Simulation summary

Hg3HfTe2Cl6 (space group #14) | HSE06 | theoretical Eg^dir 3.98 eV
BaAg2SnS4 (space group #23) | r²SCAN+rVV10 | theoretical Eg^dir 1.21 eV
CaAlSiH (space group #156) | HSE06 | theoretical Eg^dir 1.69 eV
ordered Hg0.2Cd0.8Te (space group #82) | HSE06 | theoretical Eg^dir 1.24 eV [observed: Hg0.2Cd0.8Te (alloy, F-43m): band gap = 1.05 eV (300 K, optical transmission)]
CsSbO3 (space group #148) | HSE06+D3 | theoretical Eg^dir 4.80 eV | theoretical Eg (with SOC) 4.58 eV | density 5.52 g/cc | energy relative to competing phases -8 meV per atom
Sc3O4Cl (space group #63) | HSE06 | theoretical Eg^dir 6.27 eV
Al2GeS (space group #122) | HSE06 | theoretical Eg^dir 2.13 eV | theoretical Eg (with SOC) 1.76 eV | density 3.00 g/cc | energy relative to competing phases 47 meV per atom
schafarzikite-type MgSb2O4 | HSE06 | theoretical Eg^dir 3.48 eV | theoretical Eg (with SOC) 3.46 eV | density 5.08 g/cc | energy relative to competing phases -46 meV per atom [observed: density = 5.09 g/cm³]
Ag2CuAsS4 (space group #7) | HSE06 | theoretical Eg^dir 1.37 eV
CaAs2O6 (space group #162) | r2SCAN | theoretical Eg^dir 4.81 eV
ZnPdF6 (space group R-3) | HSE06 | theoretical Eg^dir 3.92 eV
Cs2GeF6 (space group Fm-3m) | HSE06 | theoretical Eg^dir 8.63 eV | density 3.96 g/cc | energy relative to competing phases -68 meV per atom [observed: density = 4.1 g/cm³ (298 K)]
Ca2V2O7 (space group P-1) | HSE06 | theoretical Eg^dir 4.97 eV
RbLaO2 (space group #166) | HSE06 | theoretical Eg^dir 4.86 eV | theoretical Eg (with SOC) 4.76 eV
SrAg2Se2 (space group P-3m1) | HSE06 | theoretical Eg^dir 1.47 eV
Zn2BeO3 (space group #44) | HSE06 | theoretical Eg^dir 3.57 eV | density 5.22 g/cc | energy relative to competing phases 76 meV per atom
NaAsF6 (space group R-3) | HSE06 | theoretical Eg^dir 8.41 eV
ordered Cs0.5K0.5ClO4 (space group #166) | HSE06 | theoretical Eg^dir 7.89 eV
YIn(BO3)2 (space group #148) | r²SCANh | theoretical Eg^dir 6.15 eV | theoretical Eg (with SOC) 5.67 eV | density 4.81 g/cc | energy relative to competing phases 17 meV per atom
spinel ZnIn2O4 (space group Fd-3m) | HSE06 | theoretical Eg^dir 3.01 eV
hexagonal Li2O2 (space group P63/mmc) | HSEsol | theoretical Eg^dir 4.74 eV | density 2.45 g/cc | energy relative to competing phases -27 meV per atom [observed: optical gap = 3.0 eV (powder, 295 K, UV/Vis diffuse reflectance), density = 2.31 g/cm³ (hexagonal, 298 K)]
VO (space group #59) | HSE06 | theoretical Eg^dir 3.59 eV
M'-YTaO4 (space group #13) | HSE06 | theoretical Eg^dir 6.13 eV | theoretical Eg (with SOC) 5.68 eV [observed: band gap = 5.1 eV (powder, absorption edge and luminescence excitation); YTaO4 (C2/c): band gap = 5.0 eV (transmittance)]
NiGeO3 (space group #148) | r²SCAN+U | theoretical Eg^dir 3.80 eV | theoretical Eg (with SOC) 3.70 eV
Ba4Nb2O9 (space group #176) | r²SCANh | theoretical Eg^dir 4.98 eV | density 5.52 g/cc | energy relative to competing phases -8 meV per atom
AsSe2 (space group #5) | HSE06 | theoretical Eg^dir 1.98 eV
ilmenite AgSbO3 (space group #148) | HSE06+D3 | theoretical Eg^dir 1.97 eV | density 6.84 g/cc | energy relative to competing phases 19 meV per atom [observed: AgSbO3 (Fd-3m): band gap = 2.3 eV (powder, spectroscopic ellipsometry)]
KMgBO3 (space group #198) | HSE06 | theoretical Eg^dir 6.37 eV
Cu4HfTe4 (space group #215) | HSE06 | theoretical Eg^dir 2.33 eV
CuCd2InS4 (space group #8) | HSE06 | theoretical Eg^dir 1.11 eV | theoretical Eg (with SOC) 1.09 eV | density 4.68 g/cc | energy relative to competing phases 32 meV per atom
Ba2BiInS5 (space group Cmc21) | HSE06 | theoretical Eg^dir 2.81 eV | density 5.06 g/cc | energy relative to competing phases -13 meV per atom [observed: density = 5.118 g/cm³ (single crystal, 293 K, X-ray density, single-crystal X-ray diffraction)]
Zn3Ta2O8 (space group #15) | HSE06 | theoretical Eg^dir 5.46 eV | theoretical Eg (with SOC) 5.46 eV [observed: band gap = 4.5 eV (powder, UV-Vis diffuse reflectance)]